orthorhombic NaCuHgHfO4 (Pbcm, #57) | HSE06 | ΔH_f -1.86 eV per atom
Ca16Sn15WO48 (R3) | B3LYP | calculated band gap including spin-orbit coupling 1.35 eV | volumetric mass density 5.12 g/cm3 | formation energy ΔE_cp relative to the most competing phases 31 meV atom⁻¹
orthorhombic Rb2LaThO3N (Pbcm, #57) | HSE06 | calculated E_gap 2.90 eV
tetragonal SmPtGe (I41md, #109) | PBEsol (remark: 4f moments left out) | magnetic moment 0.00 Bohr magnetons per atom
VSi2 (Cmcm) | r2SCAN | bulk elastic modulus 161 GPa; vs observed: VSi2 (P6222): bulk modulus 167.2 GPa (single crystal, Hill average of measured single-crystal elastic constants)
orthorhombic Mn2Co3Si (Cmmm, #65) | r2SCAN | bulk elastic modulus 210 GPa
rhombohedral CaY7Ag2Si6As4 (R3m, #160) | r2SCAN | magnetic moment 0.00 Bohr magnetons per atom
Ca2Ni3 (R-3m) | r2SCAN | bulk elastic modulus 43 GPa
LiHgAl3Si3O12 (P-3), (0001) surface, on: cation | r2SCAN | E_ad of H2O on a metal(loid) cation -0.88 eV | E_ad of NH3 on a metal(loid) cation -1.32 eV | ΔΔE_ads(H2O − NH3) at a metal/metalloid ion site 0.43 eV
tetragonal Ac2ThV2N6 (I4/mmm, #139) | r2SCAN | ΔH_f -1.53 eV per atom
WTeO6 (R-3) | HSE06 | calculated E_gap 3.43 eV
tetragonal BaHfN2(100) slab (P4/nmm, #129) | r2SCAN+rVV10 | semilocal ionisation potential IP = E_vac − E_V 2.99 eV | electron affinity E_ea calculated with a semilocal XC functional 1.37 eV
Ni18ZnGa11Al6 (P-62m) | r2SCAN | cell volume per atom 13.8 Å³ per atom
Sr2Pa2O7 (Fd-3m) | HSE06 | calculated E_gap 2.98 eV
tetragonal CsSc4SiO2Te2 (P4/mmm, #123) | r2SCAN | cell volume per atom 23.4 Å³ per atom
orthorhombic In2Te2S (Imm2, #44) | HSE06 | calculated smallest direct gap 1.82 eV
tetragonal Mo4CdSnB4 (I-42m, #121) | r2SCAN | cell volume per atom 13.1 Å³ per atom
chalcopyrite CuAlS2 | r2SCAN+rVV10 | cell volume per atom 18.1 Å³ per atom; vs observed: volume 18.57 Å³/atom (diffraction)
CaMnCrO4 (Pc) | r2SCAN+U | cell volume per atom 10.5 Å³ per atom
orthorhombic CoIrB4(110) slab (Pmm2, #25) | RPBE (remark: on (110), nearest to B) | activation barrier E_a for dissociating gaseous CO2 on the surface, calculated with the RPBE functional 0.73 eV
tetragonal ordered Ge0.5Si0.5O2 (I41md, #109) | HSE06 | magnetic moment 0.00 Bohr magnetons per atom
tetragonal Mn5Si3O12 (I41/acd, #142) | r2SCAN+U | calculated E_gap 1.09 eV
orthorhombic ErRh3Be2 (Imma, #74) | PBEsol | cell volume per atom 13.7 Å³ per atom
Li2CuAlP2 (P-4m2) | HSE06 | cell volume per atom 14.9 Å³ per atom